{"formula": "W2MoO6", "sg": "P3m1, no. 156", "xc": "LDA", "calculated smallest direct gap [eV]": 1.161}
{"formula": "TaMoSSe3", "sg": "P3m1", "xc": "r2SCAN+rVV10", "remark": "doubtful: it includes the strain energy of another functional's geometry", "formation energy [eV/atom]": -0.9}
{"formula": "Sr2MnFeO6", "sg": "P4/mmm, no. 123", "case": "+0.8% (100) biaxial strain", "xc": "PBEsol", "density of states within about 0.2 eV of the Fermi level [states/eV per atom]": 0.291, "spin polarisation near the Fermi level [%]": 30.81, "largest spin moment on one atom [μB]": 2.856, "energy relative to the unstrained cell [meV/atom]": 1.299, "mean in-plane stress, positive in tension [GPa]": 2.706}
{"formula": "PbSO3", "sg": "P21/m", "case": "+2% uniaxial strain along [001], other dimensions held", "xc": "PBEsol", "energy relative to the unstrained cell [meV/atom]": 1.235, "uniaxial stress, positive in tension [GPa]": 1.513}
{"formula": "Ni8Ge3Si", "sg": "Pmm2, no. 25", "xc": "r2SCAN", "volume [Å³/atom]": 11}
{"formula": "CaSnMoO6", "sg": "P312, no. 149", "xc": "PBEsol", "calculated smallest direct gap [eV]": 2.198}
{"formula": "TaRe3S4Te4", "sg": "R3m", "xc": "r2SCAN", "formation energy [eV/atom]": -0.6}
{"formula": "K2NiF4-type dicalcium silicate", "sg": "I4/mmm, no. 139", "case": "+2% (110) biaxial strain", "xc": "vdW-DF-cx", "remark": "doubtful", "hole mass (harmonic mean over directions) [m_e]": 1.108}
{"formula": "Ni2GeSi", "sg": "P21", "case": "+1.2% biaxial strain in the (001) plane", "xc": "PBEsol", "lattice constant a [Å]": 4.641, "lattice constant b [Å]": 4.580, "lattice constant c [Å]": 4.523, "density [g/cm³]": 7.537, "mean distance to the nearest neighbour [Å]": 2.372, "shortest distance from Si to its first shell of neighbours [Å]": 2.342}
{"formula": "YGa3", "sg": "Pm-3m", "case": "on the lattice of ScGa3", "xc": "r2SCAN", "remark": "without LO-TO splitting", "highest zone-center phonon frequency [cm-1]": 254}
{"formula": "Co3PtGeSi3", "sg": "Pm", "xc": "revPBE", "formation energy [eV/atom]": -0.4}
{"formula": "BiTlSe2", "sg": "R-3m", "xc": "PET-OMat-S (machine-learned potential)", "volume [Å³/atom]": 31}
{"formula": "SnS", "case": "sheet, +1.6% uniaxial strain along a shortest lattice vector", "xc": "PBEsol", "remark": "doubtful: the k-points may have missed a band edge, or a crossing of bands", "ionization energy [eV]": 4.5}
{"formula": "KLiBi2O6", "sg": "R32, no. 155", "xc": "PBEsol", "remark": "without LO-TO splitting", "highest zone-center phonon frequency [cm-1]": 642}
{"formula": "Cu6PtGa", "sg": "P4/mmm, no. 123", "case": "-3% (110) biaxial strain", "xc": "PBE", "calculated band gap [eV]": 0.0}
{"formula": "Ga4N3As", "sg": "Cm", "xc": "PBE", "density [g/cm³]": 5.697, "mean distance to the nearest neighbour [Å]": 2.047, "lattice constant a [Å]": 12.79, "lattice constant b [Å]": 3.392, "lattice constant c [Å]": 5.993, "β of the conventional cell [°]": 117.4}
{"formula": "MgCd2ZnTe4", "sg": "Cm, no. 8", "case": "applied [100]–[010] shear of +4.5%", "xc": "HSE06@PBE", "calculated smallest direct gap [eV]": 1.783}
{"formula": "AgIn", "sg": "P4/mmm, no. 123", "case": "+2.4% (001) biaxial strain", "xc": "LDA", "lowest optical phonon at the zone centre (negative if imaginary) [cm⁻¹]": 81.99}
{"formula": "AuGaSTe", "sg": "R3m, no. 160", "xc": "PBE", "density of states within about 0.2 eV of the Fermi level [states/eV per atom]": 0.132}
{"formula": "WTiO4", "sg": "I-4m2", "case": "+2% biaxial strain in the (001) plane, other dimensions held", "xc": "PBE", "lowest optical phonon at the zone centre (negative if imaginary) [cm⁻¹]": -70.09}
{"formula": "CdHgBe2Se4", "sg": "P3m1", "xc": "PBE", "density [g/cm³]": 5.763, "mean distance to the nearest neighbour [Å]": 2.354, "lattice constant a [Å]": 3.994, "lattice constant c [Å]": 13.49, "mean distance from the Se site to its first shell of neighbours [Å]": 2.403}
{"formula": "Ag3CuIn4", "sg": "Pmm2, no. 25", "xc": "LDA", "remark": "doubtful: it includes the strain energy of another functional's geometry", "formation energy [eV/atom]": 0.1}
{"formula": "InGaN2", "sg": "P3m1, no. 156", "case": "+1% (0001) biaxial strain", "observed": "In0.5Ga0.5N (alloy, wurtzite, P63mc): band gap = 1.75 eV (film, 295 K, optical absorption)", "xc": "LDA", "calculated band gap [eV]": 0.2}
{"formula": "Pt2Si", "sg": "I4/mmm", "case": "at 10 GPa", "observed": "Pt2Si (I4/mmm) at ambient pressure: volume = 15.49 Å³/atom (diffraction)", "xc": "SevenNet-l3i5 (machine-learned potential)", "remark": "doubtful", "volume [Å³/atom]": 15}